Task: estimate the PBE result for Ce2SnS5 (Pbam).
Answer: net magnetization 0.19 μB per atom

Task: estimate the MACE-MPA-0 (machine-learned potential) result for GaAlSe₃ (Cm).
Answer: incompressibility 38 GPa

Task: estimate the PBEsol result for rubidium sulfide (P6₃/mmc) (on the lattice of K2S).
Answer: lowest zone-centre optic mode frequency (negative when imaginary) 52.28 1/cm and direction-averaged optical dielectric constant 4.087

Task: estimate the PBE+D3(BJ) result for HfZrSi₂O₈ (Pmm2).
Answer: density 5.688 g/cm³, avg. NN distance rNN 1.866 Å, cell parameter a 3.012 Å, b lattice parameter 3.629 Å, length of lattice vector c 12.12 Å and average distance from the Si site to its 4 nearest neighbors 1.813 Å

Q: What does PBE give for Hf₂ZrSiO₈ (Amm2) (remark: doubtful)?
A: The mh* (harmonic average over directions) is 4.427 mₑ.

Task: estimate the PBEsol result for InScO₃ (P6₃/mmc) (+0.75% biaxial strain in the (0001) plane).
Answer: electron band mass 0.29 mₑ

Measurements on CoCl2 (R-3m) find an ordered moment of 3 μB (for Co, neutron diffraction).
Q: What does PBEsol give for CoCl2 (P-3m1)?
A: The max. atomic spin moment ms is 2.528 μ_B.

Task: estimate the HSE06@PBE result for Zn2SnGeN4 (Pc) (+1.5% uniaxial strain along [001], other dimensions held).
Answer: computed electronic band gap 1.83 eV

Q: What does vdW-DF-cx give for lithium orthosilicate (Cmcm)?
A: The computed lowest direct bandgap is 5.420 eV.

Q: What does PBEsol give for Mg2HgIn2Pb (Pm) (-1% biaxial strain in the (010) plane)?
A: The maximum first-shell In–neighbour separation r_max is 3.705 Å and the lattice strain Δd/d0 of the (010) planes is 0.906 %.

Task: estimate the PBE result for Rb₂ScAgBr₆ (P4/mmm) (P4/mmm order with 33% unlike pairs).
Answer: total-energy difference E − E(ordered Fm-3m) 41.81 meV/atom

Measurements on unstrained HgBr2 (Cmc21) find a band gap of 3.5 eV (end member of Hg(Br,I)2 series).
Task: estimate the GW (G₀W₀@PBE) result for mercuric bromide (P4₂/nmc) (-2% biaxial strain in the (001) plane).
Answer: computed electronic band gap 2.44 eV

Experimentally, TiO2 (P42/mnm) has a volume of 10.39 Å³/atom (300 K, diffraction).
Task: estimate the PET-OMAD-S (machine-learned potential) result for titanium dioxide (P6₂22).
Answer: volume per atom 19.6 Å3/atom

Task: estimate the MACE-MPA-0 (machine-learned potential) result for GeSi2N4 (Cc) (-1% biaxial strain in the (001) plane).
Answer: energy relative to the unstrained structure 3.135 meV/atom and average in-plane stress (tensile positive) -4.906 GPa

Experiment gives TaS2 (2H, P63/mmc) a highest zone-centre phonon of 404 cm⁻¹ (single crystal, 300 K, Raman spectroscopy).
Task: estimate the r2SCAN+rVV10 result for tantalum disulfide (R-3m) (remark: without LO-TO splitting).
Answer: highest optical phonon frequency at Γ 381 1/cm

Q: What does PBE give for KNN (R3m) (+2.4% shear strain between [0001] and [1-100])?
A: The avg. NN distance rNN is 2.028 Å, the distance from sodium to the closest atom in its first coordination shell is 2.537 Å and the maximum first-shell Na–neighbour separation r_max is 2.581 Å.

Task: estimate the PBEsol result for Ga₂AlPAs₂ (I-4m2).
Answer: mh* (harmonic average over directions) 0.170 mₑ

Task: estimate the LDA result for InBN2 (Pmm2) (remark: doubtful: the gap is so narrow that the bands may be inverted).
Answer: mh* (harmonic average over directions) 0.292 mₑ

Task: estimate the r2SCAN result for In₂Al₄As₄BiP (P3m1) (at 4.5 GPa).
Answer: D(E) averaged from about 0.4 eV below to about 0.4 eV above EF 0.118 states/eV per atom

Measurements on ScAlO3 (Pnma) find a volume of 9.30 Å³/atom (293 K, diffraction).
Task: estimate the MACE-MPA-0+D3(BJ) (machine-learned potential) result for scandium aluminate (R32).
Answer: volume per atom 10.1 Å3/atom

Q: What does SevenNet-0 (machine-learned potential) give for Na2AuCuO4 (Amm2) (remark: without LO-TO splitting)?
A: The highest optical phonon frequency at Γ is 586 1/cm.

Task: estimate the PET-OMat-S (machine-learned potential) result for hexagonal diamond tin (P6₃/mmc) (-2% biaxial strain in the (11-20) plane).
Answer: lowest zone-centre optic mode frequency (negative when imaginary) 25.88 1/cm

Task: estimate the PBEsol result for Cd₄AsPCl₂ (Pm) (Pm order with 62% unlike pairs).
Answer: total energy minus that of the Pm configuration in which 46% of pairs are unlike -90.58 meV/atom

Task: estimate the PBEsol result for HfZrN2 (Pmmn) (+2% biaxial strain in the (001) plane) (remark: doubtful).
Answer: D(E) averaged from about 0.2 eV below to about 0.2 eV above EF 0.282 states/eV per atom